- Ni2SnGe3 [#224]: HSE06 maximum zone-centre phonon frequency ω_max of the modelled cell 256.4 cm⁻¹, excess enthalpy over a mechanical mixture of Fm-3m NiSn2 and Fm-3m NiGe2 42.73 meV per atom
- SiGeO4 [#8]: PBEsol maximum zone-centre phonon frequency ω_max of the modelled cell 1062 cm⁻¹, excess enthalpy over a mechanical mixture of I-4 SiO2 and I-4 GeO2 10.91 meV per atom
- In2AlGaSe4 [#5]: rev-vdW-DF2 maximum zone-centre phonon frequency ω_max of the modelled cell 358.7 cm⁻¹
- Cs2KH6N3 [#8]: HSE06 maximum zone-centre phonon frequency ω_max of the modelled cell 3494 cm⁻¹
- Hf2SnBi3 [P-4m2]: MACE-MPA-0 (machine-learned potential) maximum zone-centre phonon frequency ω_max of the modelled cell 162.1 cm⁻¹
- GeC2Si5 [I-4]: r2SCAN maximum zone-centre phonon frequency ω_max of the modelled cell 706.8 cm⁻¹, excess enthalpy over a mechanical mixture of I-42m Ge3Si5 and I-42m C3Si5 55.15 meV per atom
- HfZrTiSe6 [#8]: r²SCAN+D3(BJ) maximum zone-centre phonon frequency ω_max of the modelled cell 274.2 cm⁻¹
- Sc3IrPt2 [#12]: PET-OMAD-S (machine-learned potential) maximum zone-centre phonon frequency ω_max of the modelled cell 302.7 cm⁻¹
- antiperovskite La3InC: SevenNet-0 (machine-learned potential) maximum zone-centre phonon frequency ω_max of the modelled cell 336.8 cm⁻¹
- NaTaO3 [#161]: PBEsol maximum zone-centre phonon frequency ω_max of the modelled cell 938.3 cm⁻¹
- RbCdCl2Br [P4/mmm]: LDA maximum zone-centre phonon frequency ω_max of the modelled cell 283.9 cm⁻¹
- Sr4Bi2O [#139]: HSE06 maximum zone-centre phonon frequency ω_max of the modelled cell 271.4 cm⁻¹
- GdYIr3Ga [#160]: SevenNet-l3i5 (machine-learned potential) maximum zone-centre phonon frequency ω_max of the modelled cell 229.0 cm⁻¹, excess enthalpy over a mechanical mixture of R-3m Y2Ir3Ga and R-3m Gd2Ir3Ga 0.721 meV per atom
- Na4Ca4AsP3 [#215]: r2SCAN maximum zone-centre phonon frequency ω_max of the modelled cell 257.1 cm⁻¹, excess enthalpy over a mechanical mixture of F-43m NaCaP and F-43m NaCaAs 1.459 meV per atom
- Na2In3BrCl4 [C2/m]: PET-MAD-S 1.6 (machine-learned potential) maximum zone-centre phonon frequency ω_max of the modelled cell 188.4 cm⁻¹, excess enthalpy over a mechanical mixture of C2/m Na2In3Br5 and C2/m Na2In3Cl5 -0.748 meV per atom
- Cd2HgZnTeSe2S [#6]: r2SCAN maximum zone-centre phonon frequency ω_max of the modelled cell 260.6 cm⁻¹, excess enthalpy over a mechanical mixture of Pmm2 Cd2HgZnSe3S and Pmm2 Cd2HgZnTe3S 8.681 meV per atom
- VCrRu2 [#123]: PET-OMat-S (machine-learned potential) maximum zone-centre phonon frequency ω_max of the modelled cell 256.0 cm⁻¹
- CsLiZnS2 [I-4m2]: r2SCAN maximum zone-centre phonon frequency ω_max of the modelled cell 434.8 cm⁻¹
- NaLa2TaS3O3 [#7]: r2SCAN maximum zone-centre phonon frequency ω_max of the modelled cell 650.0 cm⁻¹
- LiCrO2 [#63]: HSE06 maximum zone-centre phonon frequency ω_max of the modelled cell 697.0 cm⁻¹, maximum local spin moment 2.577 μ_B; vs experiment: LiCrO2 (R-3m): ordered moment = 2.68 μB (for Cr, give or take 0.13)
- Rb3K2AgBi2 [#166]: HSE06 maximum zone-centre phonon frequency ω_max of the modelled cell 156.0 cm⁻¹
- CaNi2P2 [#139]: PET-OMat-S (machine-learned potential) maximum zone-centre phonon frequency ω_max of the modelled cell 351.1 cm⁻¹
- BeCd3Te4 [P-43m]: BEEF-vdW maximum zone-centre phonon frequency ω_max of the modelled cell 370.0 cm⁻¹
- CdMg3ZnSTe4 [Cm]: HSE06 maximum zone-centre phonon frequency ω_max of the modelled cell 340.0 cm⁻¹, excess enthalpy over a mechanical mixture of Imm2 CdZn4STe4 and Imm2 CdMg4STe4 -1.187 meV per atom
- Zn3CdS4 [#186]: r2SCAN maximum zone-centre phonon frequency ω_max of the modelled cell 332.4 cm⁻¹, excess enthalpy over a mechanical mixture of P63mc CdS and P63mc ZnS 10.94 meV per atom
- MgNiO2 [#123]: HSE06 maximum zone-centre phonon frequency ω_max of the modelled cell 590.6 cm⁻¹, maximum local spin moment 1.758 μ_B
- MgSbSeSI [#12]: r2SCAN maximum zone-centre phonon frequency ω_max of the modelled cell 287.5 cm⁻¹, excess enthalpy over a mechanical mixture of C2/m MgSbSe2I and C2/m MgSbS2I 2.354 meV per atom
- In3Al2N5 [#44]: PBEsol maximum zone-centre phonon frequency ω_max of the modelled cell 700.8 cm⁻¹
- wurtzite BP: PBEsol maximum zone-centre phonon frequency ω_max of the modelled cell 808.4 cm⁻¹
- KTlPbI4 [Cm]: HSE06 maximum zone-centre phonon frequency ω_max of the modelled cell 99.39 cm⁻¹, excess enthalpy over a mechanical mixture of C2/m Tl2PbI4 and C2/m K2PbI4 -0.147 meV per atom
- Al2S3 [#9]: SOGGA maximum zone-centre phonon frequency ω_max of the modelled cell 500.6 cm⁻¹
- Au2CdSiTe4 [#121]: r2SCAN maximum zone-centre phonon frequency ω_max of the modelled cell 329.7 cm⁻¹